| crystal | symmetry | system | method | remark | result | experimental value |
|---|---|---|---|---|---|---|
| MnZnSi2O6 | C2/c, No. 15 | - | HSE06 hybrid DFT | - | formation energy from the elements -2.5 eV per atom | - |
| Zn3MgO4(010) | Cm, No. 8 | - | the study of adsorption in HSE06 (starting from r2SCAN's structures) | - | CO adsorption energy (HSE06) -0.44 eV | - |
| InNaTe2 | I-42d, No. 122 | - | r2SCAN meta-GGA | - | computed band-gap energy 1.8 eV | - |
| CdRb2SiSe4 | I-42m, No. 121 | - | HSE06 hybrid DFT | - | computed smallest valence-to-conduction band separation at the same k-point 3.43 eV; computed band gap including spin-orbit coupling 3.30 eV | - |
| Cu2MoBr6 | C2/m | (11-1) surface | r2SCAN+rVV10 | - | E_vac − EF 6.0 eV | - |
| PrCsSe2(10-14) | R-3m, No. 166 | - | r2SCAN+rVV10 | 4f levels left out | ionization potential 4.6 eV | - |
| Sc2Mg3Hg3 | R3m | - | r2SCAN meta-GGA | - | incompressibility 68 GPa | - |
| GaCoGe2 | Cmcm, No. 63 | - | r2SCAN meta-GGA | - | volume 15 A^3/atom | - |
| 6R-CaGe2(10-11) | - | - | r2SCAN+rVV10 | - | surface energy σ 1.0 J/m^2 | - |
| In5Mg2(201) | C2/c, No. 15 | - | r2SCAN meta-GGA | on (201), N next to Mg, H to In and Mg | Ea(NH3(g) dissociative adsorption, r2SCAN) 0.84 eV; ETS for NH3 dissociation in r2SCAN 0.839 eV | - |
| D019 Ir3W | P63/mmc, No. 194 | - | r2SCAN meta-GGA | - | ρ 21.88 g cm⁻³; formation energy with respect to competing phases -65 meV/atom; atomisation energy per atom 7.69 eV per atom; total density of states (TDOS) at EF 0.50 per eV per atom | - |
| ReMoV2 | Fm-3m, No. 225 | - | r2SCAN meta-GGA | - | net magnetization 0.0 μ_B/atom | - |
| NiFe3 | P4/mmm, No. 123 | - | r2SCAN meta-GGA | - | net magnetization 2.3 μ_B/atom | - |
| Mn2LaSr3O8 | Amm2, No. 38 | - | r2SCAN meta-GGA | - | elongation of the equilibrium crystal shape 1.02; flatness of the equilibrium crystal shape 1.24; surface area fraction of the dominant form on the equilibrium crystal shape 38 %; weighted surface energy of the Wulff shape 1.01 J/m^2; formation energy E_f of 5 nm NPs -2.806 eV per atom; particle sphericity from the Wulff construction 0.86 | - |
| BiZnNi(111) | F-43m, No. 216 | without spin polarization | r2SCAN meta-GGA | - | surface energy σ 0.8 J/m^2 | - |
| Ti2Ba3O7 | Fmm2, No. 42 | - | r2SCAN meta-GGA | - | ρ 5.95 g cm⁻³; formation energy with respect to competing phases 6 meV/atom; atomisation energy per atom 6.27 eV per atom | - |
| Al2Fe3Si(10-12) | P-3m1, No. 164 | - | BEEF-vdW, on RPBE's structures | - | H adsorption energy (BEEF-vdW) -0.58 eV; N adsorption energy (BEEF-vdW) -1.27 eV; BEEF-vdW adsorption energy difference (H minus N) 0.68 eV | - |
| argyrodite-type TiAg8S6 | - | - | r2SCAN+rVV10 | - | volume 20 A^3/atom | volume = 19.98 Å³/atom (diffraction) |
| U2Co21B6 | Fm-3m | (111) surface | RPBE | - | RPBE-calculated hydrogen adsorption energy ΔE_H* -0.41 eV; CH3 adsorption energy (RPBE) 0.62 eV; relative adsorption energy Ead(H) − Ead(CH3) at the RPBE level -1.03 eV | - |
| Bi2Ir2O7 | Fd-3m | (331) surface | r2SCAN meta-GGA | - | surface energy σ 1.2 J/m^2 | - |
| SnGaY2(10-1) | P21/m, No. 11 | - | r2SCAN+rVV10 | - | E_vac − EF 2.8 eV | - |
| Ni6SrGe4(20-21) | P-6m2, No. 187 | - | r2SCAN meta-GGA | - | E_ads(O) from r2SCAN -0.60 eV; E_ads(N) from r2SCAN -0.18 eV; r2SCAN adsorption energy of N relative to that of O 0.419 eV | - |
| AlW2(0001) | P-3m1, No. 164 | - | r2SCAN meta-GGA | - | E_vac − EF 4.4 eV | - |
| Y6O | Pnma, No. 62 | - | r2SCAN meta-GGA | - | formation energy from the elements -0.9 eV per atom | - |
| SnK2P2 | Ibam, No. 72 | Cl at an interstitial site (Cl(i)) | the study of a defect in DD-RSH-CAM (with r2SCAN+rVV10's lattice and size correction) | - | EC − ED (DD-RSH-CAM) 1.38 eV; DD-RSH-CAM acceptor ionisation energy of the defect, measured from the valence band edge 1.35 eV; DD-RSH-CAM energy separation between the deepest defect level and the nearer of the VBM and CBM 1.35 eV | - |
| KBaPS4 | Pnma | - | r2SCAN meta-GGA | - | net magnetization 0.0 μ_B/atom | - |
| LaVO4 | P21/c | - | the study of doping limits (r2SCAN, against HSE06's band edges) | - | n-type doping limit below the conduction band minimum 0.28 eV | - |
| wurtz-stannite MgCu2SiS4 | - | - | an optimally tuned hybrid (PBE-based) | - | tuned short-range exact-exchange mixing parameter 25.8 %; ⟨r²⟩ − ⟨r⟩² of the Wannier function used for tuning 3.41 Å² | - |
| α-Li2O | - | - | r2SCAN meta-GGA | - | ρ 2.08 g cm⁻³; formation energy with respect to competing phases -734 meV/atom; atomisation energy per atom 3.98 eV per atom | density = 2.01 g/cm³ (288 to 293 K), cohesive energy = 278.83 kcal/mol (single crystal, atomization enthalpy at 298.15 K) |
| Sn2ZnCdAs4(100) | I-4, No. 82 | - | r2SCAN meta-GGA | - | surface energy σ 0.8 J/m^2 | - |
| Sn3Ag5Ba2(010) | Ibam, No. 72 | - | r2SCAN+rVV10 | - | surface energy σ 0.8 J/m^2 | - |
| IrTi3N(121) | Imma, No. 74 | - | r2SCAN meta-GGA | - | E_vac − EF 2.9 eV | - |